Calculated properties

Formula, Symmetry, System, Theory, Remark, Result, experiment
(101)-oriented Ba5Sr4Mg surface, P4/mmm, 8.6 Å thick, HSE, -, calculated energy band gap 0.00 eV, -
AcFBrI, R3m, "sheet, 2 layers", LDA (VWN), -, electron effective mass m* 0.51 m_0, -
Ca2CoTeO6, P21/c, -, GGA-PBEsol, -, maximum spin magnetic moment on a single atom 2.495 μ_B, "ordered moment 2.37 μB (for Co, at 2.2 K, by neutron diffraction, on a powder)"
Sn4BiTe5, R-3m, -, mBEEF, -, electronic density of states near the Fermi level (within about 0.4 eV) 0.450 states/eV per atom, -
TiMnO4, Cccm, "neutral O vacancy (next to 1 Mn and 2 Ti), 36-atom cell, from the pure elements", r²SCAN, -, defect formation enthalpy ΔHf 3.51 eV, -
anti-ReO3 cuprous nitride, -, "vanadium substitutional on copper, 1-in-24 replacement", optB86b-vdW, doubtful: it includes the strain energy of another functional's geometry, substitution energy 0.42 eV, -
Sn4S5, I4/m, -, WC, -, electronic density of states near the Fermi level (within about 0.4 eV) 0.409 states/eV per atom, -
Pd13Tl9, P-3m1, "neutral Pd interstitial, 44-atom cell", BEEF-vdW, -, electronic density of states near the Fermi level (within about 0.4 eV) 0.374 states/eV per atom, -
ScZrSi, P4/nmm, -, r²SCAN, -, lattice constant a 4.060 angstrom; c lattice constant 7.463 angstrom; theoretical density 4.435 g/cm^3; average nearest-neighbor distance 2.830 angstrom; shortest interatomic distance 2.810 angstrom, -
ZrNbTe4, P-3m1, "neutral antisite tellurium on the niobium sublattice (TeNb), 24-atom supercell, elemental reference states", HSE06+D3(BJ), doubtful: it includes the strain energy of another functional's geometry, defect formation enthalpy ΔHf 2.45 eV, -
SnPtS4, P-3m1, -, HSE06+D3(BJ), -, calculated maximum gap around the Fermi energy 1.164 eV; calculated HOMO-LUMO energy gap ΔEHL 1.164 eV, -
Ni5Ga6, Immm, "(001) surface, 17.8 Å film", vdW-DF-C09, -, WF 4.59 eV, -
MgCd3Sn2O6, Pm, "neutral antisite cadmium on the tin sublattice (CdSn) (site 2 of 2), 24-atom simulation cell", r²SCAN, -, calculated maximum gap around the Fermi energy 0.919 eV; calculated HOMO-LUMO energy gap ΔEHL 0.919 eV, -
Y3Ag3Al8, C2/m, -, optB88-vdW, -, electronic density of states near the Fermi level (within about 0.4 eV) 0.353 states/eV per atom, -
(10-10)-oriented FeCo3Ni3 surface, P63/m, 11.3 Å thick, HSE, -, electronic density of states near the Fermi level (within about 0.2 eV) 0.158 states/eV per atom; near-EF spin polarization 7.07 %; maximum spin magnetic moment on a single atom 3.333 μ_B, -
Ca6HfSe2S6, Fm-3m, -, PET-OMAD-S (machine-learned potential), -, formation energy -2.04 eV/atom, -
(100)-oriented Pd3Ni7 surface, C2/m, 12.7 Å thick, HSE, "doubtful: the cells may be in different spin or electronic states, so their differences needn't come from the stated change", magnetization M 0.71 μ_B/atom, -
fluorite-type PtSn2, -, "yttrium substitutional on platinum (YPt), 1-in-8 replacement", HSE, -, electronic density of states near the Fermi level (within about 0.4 eV) 0.325 states/eV per atom, -
Al5As3Sb2, Cm, "Sn substituting for Sb, 1 in 6", r²SCAN, "doubtful: the moment doesn't fit the electron count, so bands are partly filled on this k-mesh", calculated maximum gap around the Fermi energy 0.397 eV; calculated HOMO-LUMO energy gap ΔEHL 0.000 eV, -
FrRbK2BrCl3, Pm, -, GGA-PBEsol, -, electron effective mass m* 0.39 m_0, -
(100)-oriented CaAuBi2 surface, P4/nmm, 11.7 Å thick, LDA, -, electronic density of states near the Fermi level (within about 0.2 eV) 0.488 states/eV per atom, -
CaZn2GaSi, -, "(100)-oriented film, ~8 Å thick, indexed on the ordered crystal's axes, outermost Ca replaced by Ba", GGA-PBEsol, -, electronic density of states near the Fermi level (within about 0.2 eV) 0.346 states/eV per atom, -
NbIr4Al5, P4/mmm, "germanium substitutional on aluminum (GeAl) (site 3 of 3), 1-in-20 replacement", GGA-PBEsol, -, substitution energy 2.26 eV, -
MnSn2O2Cl2, C2/m, "atomically thin sheet, thickness of 2 layers", r²SCAN, not the ground state, magnetization M 0.71 μ_B/atom, -
CsNa2Bi, P-3m1, "neutral Na vacancy (11-fold site), 32-atom cell, from the pure elements", r2SCAN+SOC, doubtful: it includes the strain energy of another functional's geometry, defect formation enthalpy ΔHf 1.20 eV, -
(10-10)-oriented Y3PTe2 surface, P-3m1, 10.7 Å thick, GGA-PBEsol, -, electronic density of states near the Fermi level (within about 0.2 eV) 0.594 states/eV per atom, -
Ta4WC5, I4/mmm, -, r²SCAN, -, formation energy -0.54 eV/atom, -
CaMgCu, P4/nmm, "neutral C interstitial, 48-atom cell", r²SCAN, -, maximum change in position of a host atom 0.151 angstrom, -
Zr2AgIn, P4/mmm, "palladium substitutional on silver (PdAg), 1-in-8 replacement", HSE, -, electronic density of states near the Fermi level (within about 0.4 eV) 0.635 states/eV per atom, -
MgLaNiAl, Cmc21, -, SevenNet-l3i5 (machine-learned potential), -, cell volume per atom 20.7 Å³ per atom, -
Ga6Te4SeS, Cm, -, HSE12, -, calculated minimum vertical band gap 1.915 eV; hole eff. mass (directional harmonic avg.) 0.463 m_0, -
In5Al3As8, Cm, "Ge substituting for Al (site 2 of 3), 1 in 6", SevenNet-0 (machine-learned potential), -, substitution energy 1.07 eV, -